Simulation summary

Task: estimate the revPBE+D3 result for alpha-GeSe (remark: D3 may have made this false).
Answer: atomic volume 23.6 A^3/atom
Experimentally, it has a volume of 22.57 Å³/atom (diffraction).

Task: estimate the vdW-DF2 result for monoclinic B2S3 in P21/c.
Answer: calculated Eg 2.24 eV
In the lab, B2S3 (phase not stated) shows a band gap of 3.7 eV.

Q: What does DFT (PBEsol) give for HgCr2Se4 in Fd-3m?
A: The heat of formation is -0.41 eV/atom.

Task: estimate the HLE17 result for CsTmZnTe3 in Cmcm (on the r2SCAN+rVV10 structure) (remark: 4f levels left out).
Answer: calculated Eg 1.93 eV

Q: What does r2SCAN+rVV10 give for senarmontite (Sb2O3)?
A: The atomic volume is 17.1 A^3/atom.
As measured, Sb2O3 (Fd-3m) has a volume of 17.17 Å³/atom (diffraction).

Q: What does evGW0 give for cubic Tl3TaS4 in I-43m (r2SCAN+rVV10 optimized structure)?
A: The calculated minimum direct band gap is 3.80 eV.
When it is measured, the optical gap is 2.6 eV (optical transmittance edge).

Q: What does BEEF-vdW give for delafossite CuFeO2 in R-3m (remark: without LO-TO splitting)?
A: The highest optical phonon frequency at Γ is 614 cm⁻¹.
Experimentally, it has a highest zone-centre phonon of 692 cm⁻¹ (delafossite 3R rhombohedral, single crystal, 300 K, polarized micro-Raman).

Task: estimate the DFT (r2SCAN) result for CaCu5-type LaNi5 in P6/mmm.
Answer: lattice parameter along the a axis 4.960 angstrom and unit-cell edge length c 3.938 angstrom
Experimentally, LaNi5 (P6/mmm) has a = 5.017, c = 3.987 Å (quoted from Buschow and van Mal).

Task: estimate the rVV10 result for Heusler Ru2MnGa.
Answer: heat of formation -0.22 eV/atom

Task: estimate the DFT (r2SCAN) result for cubic GdRh2 in Fd-3m.
Answer: heat of formation -0.74 eV/atom
As measured, GdRh2 (Fd-3m) has a formation enthalpy of -196 kJ/mol (give or take 0.017, by direct synthesis calorimetry).

Q: What does revTPSS give for cubic InTe in Fm-3m?
A: The lattice parameter along the a axis is 6.181 angstrom.
When InTe (Fm-3m) is measured, a = 6.177 Å (298 K).

Q: What does DFT (PBE) give for TiCoSn in F-43m?
A: The net spin moment is 0.27 μB per atom.
In experiments on it, the saturation moment per atom is 0.119 μB (C1_b half-Heusler).

Task: estimate the revPBE+D3 result for orthorhombic KNb3O8 in Cmcm.
Answer: atomic volume 15.3 A^3/atom
In the lab, KNb3O8 (Cmcm) shows a volume of 14.91 Å³/atom (diffraction).

Task: estimate the r2SCAN+rVV10 result for spinel CuRh2S4 in Fd-3m.
Answer: lattice parameter along the a axis 9.767 angstrom
Experimentally, it has a = 9.788 Å (cuprorhodsite).

Q: What does DFT (r2SCAN) give for Zr2Ag in I4/mmm?
A: The E_coh is 4.84 eV/atom.

Q: What does r2SCANh give for orthorhombic La2S3 in Pnma?
A: The calculated minimum direct band gap is 1.86 eV.
As measured, La2S3 (γ, Th3P4-defect structure, I-43d) has an optical gap of 2.8 eV.

Q: What does SCAN give for monoclinic Zn2MoO4(TeO3) in P2_1?
A: The heat of formation is -1.70 eV/atom.

Q: What does HSE06+D3 give for vysotskite (PdS)?
A: The atomic volume is 16.6 A^3/atom.
When PdS (P42/m) is measured, the volume is 17.08 Å³/atom (diffraction).

Task: estimate the G0W0@PBE result for α-SnSe in Pnma (on the r2SCAN+rVV10 structure).
Answer: calculated Eg 1.08 eV
When it is measured, the band gap is 0.9 eV (approximate).

Task: estimate the revPBE+D3 result for triclinic Ag6Mo10O33 in P-1 (remark: D3 may have made this false).
Answer: atomic volume 13.7 A^3/atom
In experiments on Ag6Mo10O33 (P-1), the volume is 13.71 Å³/atom (diffraction).

Task: estimate the MS2 result for NiTa2O6 in P42/mnm (remark: in its own antiferromagnetic order).
Answer: net spin moment 0.00 μB per atom

Task: estimate the hybrid DFT (HSE06) result for Yb2CdS4 in Fd-3m (on the r2SCAN structure).
Answer: calculated Eg 2.13 eV
When it is measured, the optical gap is 2.5 eV (spinel, approximate, optical absorption).

Task: estimate the DD-r2SCANH with spin-orbit coupling result for monoclinic ZnAs2 in P2_1/c (structure from r2SCAN relaxation).
Answer: calculated minimum direct band gap 0.88 eV
Experiment gives ZnAs2 (P21/c) a band gap of 1.05 eV (monoclinic, exciton optical spectroscopy).

Q: What does PET-OMat (a learned potential that was trained on PBE), at its own relaxed structure and not DFT's give for tetragonal KO2 in I4/mmm?
A: The heat of formation is -0.86 eV/atom.
In experiments on KO2 (I4/mmm), the formation enthalpy is -284.93 kJ/mol, or -0.98437 eV/atom (298 K).

Q: What does DFT (PBE) give for skutterudite CoAs3?
A: The atomic volume is 17.6 A^3/atom.
In experiments on it, the volume is 17.26 Å³/atom (diffraction).

Task: estimate the revPBE+D3 result for GdFeO3 in Pnma.
Answer: isotropic shear modulus 72.0 GPa, isotropic Young's modulus 189 GPa, isotropic Poisson's ratio 0.314, c11 261 GPa, c12 136 GPa and c13 129 GPa

Task: estimate the DFT (r2SCAN) result for orthorhombic NiB in Cmcm.
Answer: atomic volume 7.9 A^3/atom
Measurements on it find a volume of 8.02 Å³/atom (diffraction).

Q: What does B3LYP give for cubic RuO2 in Pa-3?
A: The atomic volume is 9.8 A^3/atom.
Experiment gives RuO2 (P42/mnm) a volume of 10.45 Å³/atom (diffraction).

Q: What does PBE+D3 give for wurtzite InN?
A: The lattice parameter along the a axis is 3.555 angstrom and the unit-cell edge length c is 5.746 angstrom.
Measurements on it find a = 3.545, c = 5.703 Å (wurtzite).

Q: What does r2SCANh give for pyrochlore Cd2Re2O7?
A: The calculated Eg is 0.00 eV.
When it is measured, the band gap is 0 eV (pyrochlore, a metal, no gap).

Task: estimate the revPBE+D3 result for alpha-SnS.
Answer: lattice parameter along the a axis 11.063 angstrom, b-axis lattice constant 3.986 angstrom and unit-cell edge length c 4.200 angstrom
Experimentally, SnS (Pnma) has a = 11.2, b = 3.987, c = 4.334 Å (diffraction, on the paper's own axes).

Q: What does vdW-DF-cx give for triclinic LiSrAl3N4 in P-1?
A: The calculated Eg is 2.90 eV.
Measurements on it find a band gap of 4.7 eV.